Computed values

r2SCAN+rVV10 predicts that Li2C2 [Immm] has a cell volume per atom of 11.5 Å³/atom. When Li2C2 (Immm) is measured, the volume is 11.99 Å³/atom (diffraction).
r2SCAN predicts that Y3ZnS2 [Cmcm] has a cell volume per atom of 21.9 Å³/atom.
r2SCAN+rVV10 predicts that GaS2 [P-1] has a cell volume per atom of 22.2 Å³/atom.
r2SCAN+rVV10 gives CuAu-ordered InAlAs2 [P-4m2] a cell volume per atom of 25.2 Å³/atom.
rev-vdW-DF2 gives TaWS4 [P-6m2] a cell volume per atom of 18.5 Å³/atom.
HSE06 gives MgSnAsP [Cc] a cell volume per atom of 26.2 Å³/atom.
r2SCAN predicts that NiPdSi2 [P2_1/m] has a cell volume per atom of 13.4 Å³/atom.
r2SCANh predicts that B20 RuGe [P213] has a cell volume per atom of 14.1 Å³/atom.
r2SCAN+rVV10 gives Pd3Bi2S2 [I2_13] a cell volume per atom of 20.7 Å³/atom.
r2SCAN gives HfZrSb [Pnma] a cell volume per atom of 22.3 Å³/atom.
r2SCAN gives cotunnite HfO2 a cell volume per atom of 9.9 Å³/atom. When HfO2 (P21/c) is measured, the volume is 11.53 Å³/atom (diffraction).
r2SCAN gives UTi3Tc4 [Pmmm] a cell volume per atom of 15.7 Å³/atom.
r2SCAN predicts that LaAg8Al4 [I4/mmm] has a cell volume per atom of 18.1 Å³/atom.
r2SCAN gives ZrRh2Cu [Fm-3m] a cell volume per atom of 15.0 Å³/atom.
r2SCAN gives FeAl3 [P4_2/mnm] a cell volume per atom of 15.2 Å³/atom.
r2SCAN predicts that BaMg2P2 [P-3m1] has a cell volume per atom of 25.1 Å³/atom.
r2SCAN+rVV10 gives Er3ScS6 [P2_1/m] a cell volume per atom of 21.3 Å³/atom.
r2SCAN predicts that TaAu4 [I4/mmm] has a cell volume per atom of 17.5 Å³/atom.
r2SCAN+D4 gives Ge2Te3 [P-31m] a cell volume per atom of 29.8 Å³/atom.
r2SCAN+rVV10 gives CuGa3As2Te2 [P-4m2] a cell volume per atom of 24.6 Å³/atom.
r2SCAN+rVV10 gives perovskite SrHfS3 [Pnma] a cell volume per atom of 23.0 Å³/atom.
PBEsol predicts that HoFeC2 [Amm2] has a cell volume per atom of 11.6 Å³/atom.
r2SCAN+rVV10 gives Cs2SnO2 [P-1] a cell volume per atom of 27.3 Å³/atom.
r2SCAN gives ZnCN2 [R-3m] a cell volume per atom of 10.6 Å³/atom. As measured, ZnCN2 (I-42d) has a volume of 13.16 Å³/atom (293 K, diffraction).
r2SCAN gives Mg2IrCu3 [R-3m] a cell volume per atom of 14.5 Å³/atom.
r2SCAN gives GdScSi [I4/mmm] a cell volume per atom of 23.2 Å³/atom.
r2SCAN+rVV10 gives CdZn4Se5 [I-4m2] a cell volume per atom of 23.5 Å³/atom.
PBEsol gives TiV3 [P4/nmm] a cell volume per atom of 13.8 Å³/atom.
r2SCAN gives Ca3Ti2O7 [Cmcm] a cell volume per atom of 11.9 Å³/atom.
r2SCAN predicts that MnCu3 [Pm-3m] has a cell volume per atom of 12.4 Å³/atom.
r2SCAN+rVV10 gives SrCa3Mg4Si8O24 [P2] a cell volume per atom of 11.0 Å³/atom.
r2SCAN predicts that La2Cd6Sn3 [P-62m] has a cell volume per atom of 26.0 Å³/atom.